DFT results

According to DFT-PBEsol, Ca<sub>2</sub>TiPbO<sub>6</sub> (Fm-3m, no. 225) (remark: without LO-TO splitting) has a highest phonon wavenumber at q = 0 (without LO–TO splitting) of 835 cm-1. Experimentally, ScAlO3 (Pnma) has a volume of 9.30 Å³/atom (283 K, diffraction). According to DFT (r2SCAN), ScAlO3 (Cm) has an average volume per atom of 10.8 A^3/atom. According to DFT-PBE, ordered ZnS<sub>0.5</sub>Te<sub>0.5</sub> (P-4m2, no. 115) (-1.5% biaxial strain in the (110) plane) has an average volume per atom of 24.3 A^3/atom. According to PBE+D3(BJ), ordered SnS<sub>1.25</sub>Se<sub>0.75</sub> (Cm, no. 8) (Cm order with 46% unlike pairs) has an average volume per atom of 23.6 A^3/atom. According to GFN1-xTB (tight binding), wurtzite AlP (P6<sub>3</sub>mc, no. 186) (at 1.5 GPa) has an average volume per atom of 21.1 A^3/atom. According to DFT-PBE, MgRuSn<sub>4</sub> (I4/mcm, no. 140) (-2.4% biaxial strain in the (001) plane) has a density of states within about 0.4 eV of the Fermi energy of 0.244 states/eV per atom, a strain energy of 12.71 meV atom⁻¹ and an average in-plane normal stress (+ tensile, − compressive) of -4.137 GPa. At the WC level, K<sub>2</sub>Ca<sub>2</sub>AsBi (P4mm, no. 99) (on the lattice of K2Ca2AsSb) shows a calculated minimum direct band gap of 1.022 eV. According to PET-MAD-S 1.6 (machine-learned potential), Ga2AlN3 (P3m1) (+3% biaxial strain in the (0001) plane) has a strain energy of 27.63 meV atom⁻¹ and an average in-plane normal stress (+ tensile, − compressive) of 12.71 GPa. At the DFT-PBEsol level, Cs2SnPCl (No. 187) shows an average volume per atom of 40.7 A^3/atom. At the PBE+D3(BJ) level, In<sub>2</sub>S<sub>3</sub> (R-3m, no. 166) shows a frequency of the lowest Γ-point optical mode (negative values denote imaginary frequencies) of -81.12 cm-1. According to PET-OMAD-S+D3(BJ) (machine-learned potential), InGaAl2Sb4 (P-4m2) (ε = +2% along [110], all other strain components zero) has a strain energy of 2.647 meV atom⁻¹ and a uniaxial stress (tension positive) of 1.442 GPa. According to MACE-MPA-0 (machine-learned potential), RuPdTiSi6 (P3m1) (remark: without LO-TO splitting) has a highest phonon wavenumber at q = 0 (without LO–TO splitting) of 349 cm-1. According to DFT-PBE, ordered Ta<sub>0.5</sub>Nb<sub>0.5</sub>P (Cm, no. 8) (at 3 GPa) has a longest Nb–neighbour distance in the first coordination sphere of 2.533 Å and a relative volume variation of -1.472 %. At the DFT-PBE level, Ti4PtPd3Si8 (Pm) shows an average volume per atom of 14.8 A^3/atom. At the SevenNet-0 (machine-learned potential) level, Pb<sub>2</sub>TiNbO<sub>6</sub> (P4/mmm, no. 123) shows an average volume per atom of 13.2 A^3/atom. At the DFT-PBEsol level, Mg3P2 (P-3m1) (-1% biaxial strain in the (0001) plane) shows a frequency of the lowest Γ-point optical mode (negative values denote imaginary frequencies) of 167.0 cm-1, an average ε<sub>∞</sub> of 9.247 and a directionally averaged long-wavelength refractive index of 3.041. At the GFN1-xTB (tight binding) level, fluorite-type CoSi<sub>2</sub> (Fm-3m, no. 225) shows a frequency of the lowest Γ-point optical mode (negative values denote imaginary frequencies) of 308.3 cm-1. According to DFT-PBE, ordered W<sub>0.5</sub>Mo<sub>0.5</sub>N (P3m1, no. 156) (P3m1 order with 6% unlike pairs) (remark: doubtful: it includes the strain energy of another functional's geometry) has an E − E(P3m1 order, 12% unlike pairs) of 3.506 meV atom⁻¹. In the lab, AgBr (Fm-3m) shows an electronic permittivity of 4.6 and a refractive index of 2.2 (mid-IR optics). At the DFT (r2SCAN) level, wurtzite AgBr shows a frequency of the lowest Γ-point optical mode (negative values denote imaginary frequencies) of 13.45 cm-1, an average ε<sub>∞</sub> of 3.957 and a directionally averaged long-wavelength refractive index of 1.989. According to PET-OMAD-S (machine-learned potential), Cd2ZnS2Se (Imm2) (-0.8% biaxial strain in the (010) plane) has an average volume per atom of 23.7 A^3/atom. According to DFT-PBE, AuGaTe<sub>2</sub> (I4/mcm, no. 140) has a calculated band gap of 0.00 eV. At the PET-OMat-S (machine-learned potential) level, Al<sub>2</sub>CTe (R3m, no. 160) shows an average volume per atom of 19.4 A^3/atom. At the mBJ level, ScInGa<sub>2</sub>O<sub>6</sub> (P-3m1, no. 164) (-3% biaxial strain in the (10-10) plane, other dimensions held) shows a calculated minimum direct band gap of 4.875 eV. According to DFT-PBEsol, Cs<sub>2</sub>Y<sub>2</sub>S<sub>3</sub>O (Pm, no. 6) has an average volume per atom of 25.9 A^3/atom. At the PBE+D3(BJ) level, HfPtSe4 (P2/m) (at 4 GPa) shows an average volume per atom of 20.6 A^3/atom. Experiment gives MoPt2Si3 (Pmc21) a = 3.484, b = 9.151, c = 5.482 Å (293 K, diffraction, on the paper's own axes). At the DFT (r2SCAN) level, MoPt2Si3 (Pmc21) shows a unit-cell parameter a of 3.492 Å, a lattice constant b of 9.206 Å, a unit-cell parameter c of 5.500 Å, a ρ of 10.71 g cm⁻³, an average nearest-neighbor distance ⟨d<sub>NN</sub>⟩ of 2.436 Å and a minimum first-shell distance around Si of 2.387 Å. According to DFT (LDA), Ni<sub>3</sub>Al<sub>7</sub> (Im-3m, no. 229) has an average volume per atom of 14.0 A^3/atom. At the MACE-MPA-0 (machine-learned potential) level, Zr<sub>4</sub>WC<sub>5</sub> (R-3m, no. 166) (-1.5% uniaxial strain along [0001]) shows a strain energy of 4.065 meV atom⁻¹ and a uniaxial stress (tension positive) of -6.893 GPa. At the PET-OMAD-S+D3(BJ) (machine-learned potential) level, HfGeSiN<sub>4</sub> (Cm, no. 8) (+1.2% biaxial strain in the (001) plane) shows an average volume per atom of 10.6 A^3/atom. At the DFT (LDA) level, TaNb<sub>3</sub>C<sub>2</sub>N<sub>2</sub> (Cm, no. 8) (+1% uniaxial strain along [010]) shows a unit-cell parameter a of 10.71 Å, a lattice constant b of 3.643 Å, a unit-cell parameter c of 6.257 Å, a ρ of 8.566 g cm⁻³, an average nearest-neighbor distance ⟨d<sub>NN</sub>⟩ of 2.080 Å and a minimum first-shell distance around C of 2.099 Å. According to DFT-PBEsol, a sheet of Hf2SSe3 has a calculated band gap of 0.66 eV. At the WC level, Ru<sub>2</sub>IrNi (P3m1, no. 156) shows a formation energy of 0.03 eV atom⁻¹.